Compound & Space group & System & Functional & Remark & Result & expt. \\
\hline
rocksalt calcia & Fm-3m, cubic & +2% biaxial strain parallel to (001) & PBEsol+D4 & - & lowest optical phonon frequency at Γ (imaginary shown as negative) 230.7 cm⁻¹; average ε$_∞$ 3.847 & unstrained CaO (Fm-3m): electronic permittivity = 3.27 \\
Ta2AsP & Imm2 & -0.75% biaxial strain in the (001) plane & DFT-PBE & - & average volume per atom 16.6 Å^3/atom & - \\
Au$_5$Ga & R32, rhombohedral & -1% biaxial strain parallel to (11-20) & DFT-PBEsol & - & average volume per atom 16.8 Å^3/atom & - \\
TiTa2Nb3N6 & Cm & - & WC & doubtful: it includes the strain energy of another functional's geometry & formation energy -1.51 eV per atom & - \\
ZnAl$_2$SiO$_6$ & P-3m1, trigonal & at p = 3 GPa & PBE+D3(BJ) & - & ΔV/V$_0$ -3.796 % & - \\
Ni3AgAl4 & Cmmm & -0.75% biaxial strain in the (001) plane & DFT-PBEsol & - & density of electronic states g(E) within roughly 0.2 eV on either side of the Fermi level 0.326 states/eV per atom; average in-plane normal stress (+ tensile, − compressive) -1.266 GPa & - \\
In$_2$GaYN$_4$ & Pm, monoclinic & at p = 1.5 GPa & MACE-MPA-0 (machine-learned potential) & - & average volume per atom 15.3 Å^3/atom & - \\
Co$_3$PtSi$_4$ & R3, rhombohedral & - & DFT-PBE & - & average volume per atom 11.8 Å^3/atom & - \\
Hf$_4$SO$_7$ & P1, triclinic & under uniaxial strain of +2% in the [010] direction & HSE06@PBE & - & calculated bandgap 4.67 eV & - \\
FeCoC2 & Pmc21 & - & vdW-DF-cx & - & magnetic moment 0.71 Bohr magnetons per atom & - \\
Pd$_2$Ni$_2$SiGe$_3$ & Pm, monoclinic & under uniaxial strain of +1.5% in the [100] direction & DFT-r2SCAN & - & average volume per atom 14.5 Å^3/atom & - \\
Mg4Hf2SiGeN8 & P1 & - & HSE06@PBE & - & calculated bandgap 3.99 eV & - \\
Sr$_2$TiNbO$_6$ & I4/m, tetragonal & +3% biaxial strain parallel to (001) & DFT-PBE & - & average volume per atom 13.3 Å^3/atom & - \\
Mg3ZnO4 & Cmmm & - & DFT-r2SCAN & - & calculated direct band gap 4.179 eV & - \\
CsRbCl$_2$ & P4/mmm, tetragonal & - & DFT-PBEsol & - & incompressibility 19 GPa & - \\
MgTa$_2$O$_6$ (magnesium tantalate) & P4$_2$/mnm, tetragonal & - & DFT-PBEsol & - & average volume per atom 11.4 Å^3/atom & volume = 11.38 Å³/atom (diffraction) \\
BiVSe$_4$ & Cmcm, orthorhombic & in the unit cell of BiPSe$_4$ & DFT-r2SCAN & - & mean NN distance 2.342 Å; ⟨d⟩ from the V site to its 4 NNs 2.277 Å & - \\
NaPSeTe & P3m1 & - & HSE06@PBE & - & calculated bandgap 0.29 eV & - \\
Cu$_2$InAlO$_4$ & P-3m1, trigonal & in the unit cell of Cu$_2$GaAlO$_4$ & DFT-r2SCAN & - & calculated direct band gap 1.962 eV & - \\
face-centered cubic palladium & - & - & DFT-PBEsol & - & density of electronic states g(E) within roughly 0.2 eV on either side of the Fermi level 2.150 states/eV per atom; mean Fermi speed 2.946 10⁵ m/s; VRH shear modulus G 53.43 GPa; E$_{Hill}$ 147.6 GPa; elastic stiffness c11 247.5 GPa; elastic stiffness c12 186.8 GPa & shear modulus = 48.1 GPa (293 K), Young's modulus = 121 GPa (isotropic mean value), C11 = 227.1 GPa (single crystal, 300 K), C12 = 176.1 GPa (0 K, low-temperature limit) \\
In4Ga2PAs5 & C2 & +1.5% biaxial strain in the (001) plane & DFT-PBE & - & average volume per atom 27.7 Å^3/atom & - \\
WN (tungsten mononitride) & P6$_3$/mmc, hexagonal & +3% biaxial strain parallel to (0001) & DFT-PBEsol & - & lattice constant a 2.920 Å; lattice constant c 11.31 Å; calculated density 15.73 g cm⁻³; mean NN distance 2.183 Å; shortest W–X distance (X in the first shell) 2.166 Å; longest W–X distance (X = first-shell neighbor) 2.235 Å & unstrained WN (phase not stated): density = 15940 kg/m³ \\
TaRuIrCo & Pmmm, orthorhombic & -1.5% biaxial strain parallel to (100) & DFT (LDA) & - & density of electronic states g(E) within roughly 0.2 eV on either side of the Fermi level 0.796 states/eV per atom; mean Fermi speed 4.193 10⁵ m/s & - \\
SnGeS$_2$ & Cmc2$_1$, orthorhombic & - & vdW-DF-cx & - & formation energy -0.59 eV per atom & - \\
covellite CuS & P63/mmc & - & MACE-MPA-0 (machine-learned potential) & - & average volume per atom 17.1 Å^3/atom & volume = 16.97 Å³/atom (diffraction) \\
FeTaO$_4$ (iron(III) tantalate) & P2$_1$/c, monoclinic & - & DFT-r2SCAN & not the ground state & smallest separation between any iron atom and another atom 2.021 Å & - \\
TaW & I4$_1$/amd, tetragonal & - & DFT-PBE & - & density of electronic states g(E) within roughly 0.4 eV on either side of the Fermi level 0.739 states/eV per atom; energy difference ΔE with respect to the Cmmm ordered configuration 0.952 meV per atom & - \\
YAl$_3$N$_4$ & Pm-3m, cubic & - & GW (G₀W₀@PBE) & - & calculated direct band gap 2.601 eV & - \\
Zr$_3$CN$_2$ & C2/m, monoclinic & - & optB88-vdW & - & formation energy -1.76 eV per atom & - \\
Al$_4$PAs$_2$Sb & P3m1, trigonal & - & DFT-PBE & - & average electron effective mass 0.17 m_0 & - \\
Ti$_3$TaAl$_8$ & Imm2, orthorhombic & +1% biaxial strain parallel to (010) & DFT-PBEsol & - & longest Ta–X distance (X = first-shell neighbor) 3.059 Å; perpendicular strain ε$_⊥$ along the (010) normal -0.683 % & - \\
MgZnO$_2$ & P-4m2, tetragonal & - & DFT-r2SCAN & - & static dielectric constant ε$_0$ 7.0 & - \\